{"compound": "Sn2C", "space_group": "Imma", "method": "DFT (PBEsol)", "DOS near EF (about ±0.2 eV) [states/eV per atom]": 0.402}
{"compound": "tetragonal FeIn₂F₄", "space_group": "I4/mmm, #139", "method": "r2SCAN meta-GGA", "DOS near EF (about ±0.2 eV) [states/eV per atom]": 0.563, "spin polarization near EF [%]": -93.32, "highest spin magnetic moment among all atomic sites [Bohr magnetons]": 3.477}
{"compound": "D03 GaFe₃", "system": "at the lattice parameters of Fe₃Al", "method": "DFT (PBEsol)", "DOS near EF (about ±0.2 eV) [states/eV per atom]": 0.903, "mean Fermi velocity ⟨vF⟩ [10⁵ m/s]": 2.546, "spin polarization near EF [%]": -42.58, "highest spin magnetic moment among all atomic sites [Bohr magnetons]": 2.426, "experiment": "unstrained GaFe3 (Fm-3m): ordered moment = 2.5 μB (for Fe)"}
{"compound": "hexagonal InC₆", "space_group": "P6/mmm, #191", "method": "DFT (PBE)", "DOS near EF (about ±0.2 eV) [states/eV per atom]": 0.231}
{"compound": "tetragonal ZnCu₂Ni", "space_group": "P4/mmm, #123", "system": "(001) in-plane biaxial strain of +1.6%, no out-of-plane cell relaxation", "method": "DFT (PBEsol)", "DOS near EF (about ±0.2 eV) [states/eV per atom]": 0.284, "mean Fermi velocity ⟨vF⟩ [10⁵ m/s]": 6.617, "elastic strain energy [meV/atom]": 6.110, "mean in-plane normal stress in the tension-positive convention [GPa]": 5.340}
{"compound": "hexagonal Cr₃WN₄", "space_group": "P6̄m2, #187", "method": "DFT (PBEsol)", "remark": "doubtful", "DOS near EF (about ±0.2 eV) [states/eV per atom]": 0.665}
{"compound": "tetragonal Ni₃Co₃Pt₂", "space_group": "P4mm, #99", "method": "DFT (PBE)", "DOS near EF (about ±0.2 eV) [states/eV per atom]": 1.133, "spin polarization near EF [%]": -58.79, "highest spin magnetic moment among all atomic sites [Bohr magnetons]": 1.783}
{"compound": "B1 AlAs", "method": "DFT (PBEsol)", "DOS near EF (about ±0.2 eV) [states/eV per atom]": 0.421, "mean Fermi velocity ⟨vF⟩ [10⁵ m/s]": 7.464}
{"compound": "Sr2TiNbO6", "space_group": "P4/mmm", "system": "-1.5% biaxial strain in the (001) plane", "method": "revTPSS", "DOS near EF (about ±0.2 eV) [states/eV per atom]": 0.205}
{"compound": "monoclinic ordered NiSi₀.₂₅Ge₀.₇₅", "space_group": "Pm, #6", "system": "biaxial ε∥ = -0.75%, (010) plane", "method": "DFT (PBEsol)", "DOS near EF (about ±0.2 eV) [states/eV per atom]": 0.281, "elastic strain energy [meV/atom]": 0.792, "mean in-plane normal stress in the tension-positive convention [GPa]": -1.127}
{"compound": "orthorhombic GeV₃C₃Sn", "space_group": "Pmm2, #25", "method": "DFT (PBEsol)", "DOS near EF (about ±0.2 eV) [states/eV per atom]": 0.542}
{"compound": "trigonal VTiHfN₃", "space_group": "P3m1, #156", "method": "r2SCAN meta-GGA", "DOS near EF (about ±0.2 eV) [states/eV per atom]": 0.481}
{"compound": "cubic WTi", "space_group": "Pm3̄m, #221", "method": "PW91", "DOS near EF (about ±0.2 eV) [states/eV per atom]": 1.695, "mean Fermi velocity ⟨vF⟩ [10⁵ m/s]": 4.409}
{"compound": "orthorhombic Mo₂W₂Nb", "space_group": "Fmmm, #69", "system": "uniaxial strain ε = +2% along [100]", "method": "SCAN", "DOS near EF (about ±0.2 eV) [states/eV per atom]": 0.454}
{"compound": "LaNiSi", "space_group": "I41md", "system": "-3% biaxial strain in the (001) plane", "method": "DFT (PBE)", "DOS near EF (about ±0.2 eV) [states/eV per atom]": 0.749}
{"compound": "B1 ScSb", "system": "uniaxial strain ε = +2% along [001]", "method": "DFT-LDA", "DOS near EF (about ±0.2 eV) [states/eV per atom]": 0.189, "mean Fermi velocity ⟨vF⟩ [10⁵ m/s]": 6.835, "elastic strain energy [meV/atom]": 4.662, "stress along the uniaxial loading direction (positive for tension) [GPa]": 3.122}